Task: estimate the HSE result for HgAl₂Se₄ (space group P4̄2m).
Answer: calculated energy gap 1.90 eV

Task: estimate the HSE result for BaCaAg2As2 (space group P-3m1) (+1% biaxial strain in the (11-20) plane).
Answer: calculated energy gap 0.41 eV

Experimentally, LaAlO3 (R-3c) has a band gap of 5.6 eV (single crystal, optical measurement).
Task: estimate the r²SCAN+D4 result for rhombohedral perovskite LAO.
Answer: calculated energy gap 4.40 eV

Q: What does HSEsol give for ZnHfN₂ (space group I4̄2d)?
A: The calculated energy gap is 3.18 eV.

Task: estimate the HSE result for Ga₇NAs₆ (space group I4̄m2).
Answer: calculated energy gap 0.89 eV

As measured, unstrained TiS3 (P21/m) has a band gap of 0.9 eV (77 K, photocurrent spectroscopy).
Q: What does GFN1-xTB (tight binding) give for TiS₃ (titanium trisulfide) (space group Cmcm) (biaxially strained by +0.75% in the (010) plane) (remark: doubtful: it relaxed to a cell whose proportions differ from the given one's by over 8%)?
A: The calculated energy gap is 0.54 eV.

Q: What does optB88-vdW give for ordered MgSe₀.₅Te₀.₅ (space group P3m1)?
A: The calculated energy gap is 1.83 eV.

Task: estimate the HSE result for LuMoO₄Cl (space group P1̄) (biaxially strained by +1% in the (001) plane).
Answer: calculated energy gap 4.01 eV

Task: estimate the GGA-PBEsol result for Ti₃W₅ (space group Im3̄m).
Answer: calculated energy gap 0.00 eV

Q: What does HSE give for HfNbN₂ (space group P6₃/mmc) (with the lattice vectors of HfZrN₂)?
A: The calculated energy gap is 0.00 eV.

Q: What does r²SCAN+SOC give for La₂CdSi (space group Pmmm)?
A: The calculated energy gap is 0.00 eV.

Q: What does r²SCAN+D3(BJ) give for In₄AlSb₂P₃ (space group Cm)?
A: The calculated energy gap is 0.63 eV.

Task: estimate the GW (G₀W₀@HSE06) result for HfSeH2 (space group R3m) (-1.5% biaxial strain in the (0001) plane).
Answer: calculated energy gap 1.39 eV

Task: estimate the HSE result for CuAgCdSnS₂Se₂ (space group P1).
Answer: calculated energy gap 0.96 eV

Q: What does HSE give for AgCuZnGeTe4 (space group I-4) (remark: doubtful)?
A: The calculated energy gap is 0.34 eV.

Q: What does HSE give for LiLu2NbO6 (space group R3) (on the lattice of LiSc2NbO6)?
A: The calculated energy gap is 5.51 eV.

Q: What does CAM-B3LYP give for HfZrSnS6 (space group Cm) (-1% biaxial strain in the (001) plane)?
A: The calculated energy gap is 4.53 eV.

Task: estimate the HSE result for Hg4SeTe3 (space group R-3m).
Answer: calculated energy gap 0.00 eV

Q: What does HISS give for CdMg₃S₂Te₂ (space group Pm) (biaxially strained by +0.75% in the (001) plane)?
A: The calculated energy gap is 2.25 eV.

Task: estimate the HSE06+D3 result for AuSbS₂ (space group Pm).
Answer: calculated energy gap 1.47 eV

As measured, CoC2N2S2 (C2/m) has a band gap of 3.2 eV (powder, diffuse reflectance).
Task: estimate the HSE result for CoC₂N₂S₂ (space group C2/m).
Answer: calculated energy gap 2.77 eV

Q: What does HSE give for Hf3TiCN3 (space group P4/mmm) (on the lattice of Hf3ZrCN3)?
A: The calculated energy gap is 0.00 eV.

Q: What does r²SCAN give for MgTl2Cl4 (space group C2/m)?
A: The calculated energy gap is 3.65 eV.

Task: estimate the HSE result for CsTbS₂ (space group P6₃/mmc).
Answer: calculated energy gap 2.93 eV

Q: What does r²SCAN give for Rh₃Sn (space group I4/mmm) ((100) in-plane biaxial strain of -3%, no out-of-plane cell relaxation)?
A: The calculated energy gap is 0.00 eV.

Task: estimate the HSE result for Cd₃PbSTe₃ (space group P3m1).
Answer: calculated energy gap 1.23 eV

Task: estimate the HSE result for Mo2GeN (space group P63/mmc).
Answer: calculated energy gap 0.00 eV

Q: What does HSE give for In2NAs (space group P3m1)?
A: The calculated energy gap is 0.00 eV.

Task: estimate the N12-SX result for MgNiPtZn (space group F4̄3m).
Answer: calculated energy gap 0.00 eV

Task: estimate the HISS result for Cd₃Zn₂STe₄ (space group Cm).
Answer: calculated energy gap 1.99 eV

Q: What does r²SCAN+D3(BJ)-ATM give for NaScAg₂Cl₆ (space group R3) ((0001) in-plane biaxial strain of +1.5%, no out-of-plane cell relaxation)?
A: The calculated energy gap is 3.12 eV.

In experiments on unstrained SiC (6H), the band gap is 3.0 eV (indirect, approximate).
Task: estimate the HSE result for SiC (silicon carbide) (space group Imm2) (biaxially strained by +0.75% in the (010) plane).
Answer: calculated energy gap 1.19 eV